Simulation summary

[r2SCAN+rVV10] monoclinic ZrS3 (P21/m, #11), rhodium on the zirconium site (Rh_Zr), site fraction 1/8: calculated largest gap near E_F = 1.011 eV, calculated electronic gap between occupied and empty levels = 0.000 eV [lab value: undoped ZrS3 (P21/m): band gap = 1.91 eV]
[r2SCAN0] trigonal HfPtS2Se2 (P3m1, #156), arsenic on the selenium site (As_Se) (next to 3 Pt), site fraction 1/8: calculated largest gap near E_F = 0.530 eV, calculated electronic gap between occupied and empty levels = 0.530 eV, total magnetization of the cell = 1 Bohr magnetons, maximum spin magnetic moment on a single atom = 0.254 Bohr magnetons
[DFT-r2SCAN] rhombohedral Ba2BiTaO6: calculated largest gap near E_F = 2.911 eV, calculated electronic gap between occupied and empty levels = 2.911 eV [lab value: Ba2BiTaO6 (R-3): band gap = 3.2 eV (film, 40 nm, optical absorption)]
[DFT-r2SCAN] tetragonal ordered Cs1.5Rb0.5Te (P-4m2, #115): calculated largest gap near E_F = 2.130 eV, calculated electronic gap between occupied and empty levels = 2.130 eV
[PBE0] KInCl3 (R3): calculated largest gap near E_F = 4.010 eV, calculated electronic gap between occupied and empty levels = 4.010 eV, Voigt–Reuss–Hill shear modulus = 5.74 GPa, Young's modulus (Voigt–Reuss–Hill average) = 15.40 GPa, elastic stiffness c11 = 27.04 GPa, elastic stiffness c12 = 15.96 GPa
[DD-r2SCANH] 2H-ScCuO2, gallium on the copper site (Ga_Cu), site fraction 1/8: calculated largest gap near E_F = 2.125 eV, calculated electronic gap between occupied and empty levels = 2.125 eV [lab value: undoped ScCuO2 (phase not stated): band gap = 3.5 eV]
[DFT (LDA)] BiAsSe3 (R3m), Si substituting for As, 1 in 7 (remark: doubtful: the cells may differ in a second way, such as a distortion that only some of them made, so their differences needn't come from the stated change): calculated largest gap near E_F = 0.480 eV, calculated electronic gap between occupied and empty levels = 0.035 eV
[DFT-HSE06] triclinic LiMoS2 (P-1, #2): calculated largest gap near E_F = 1.634 eV, calculated electronic gap between occupied and empty levels = 1.634 eV
[PBEsol+D3(BJ)] monoclinic Ba2CN2BrI (Cm, #8): calculated largest gap near E_F = 3.852 eV, calculated electronic gap between occupied and empty levels = 3.852 eV
[DFT-HSE06] Pb2STe (Pmc21), Ga substituting for Pb (6-fold site), 1 in 16: calculated largest gap near E_F = 0.479 eV, calculated electronic gap between occupied and empty levels = 0.000 eV
[RS-DDH] tetragonal Y2O2BrI (P4mm, #99), tellurium on the bromine site (Te_Br), site fraction 1/4: calculated largest gap near E_F = 2.813 eV, calculated electronic gap between occupied and empty levels = 1.535 eV, total magnetization of the cell = 1 Bohr magnetons
[optB86b-vdW] orthorhombic PBr5 (Pbcm, #57): calculated largest gap near E_F = 1.823 eV, calculated electronic gap between occupied and empty levels = 1.823 eV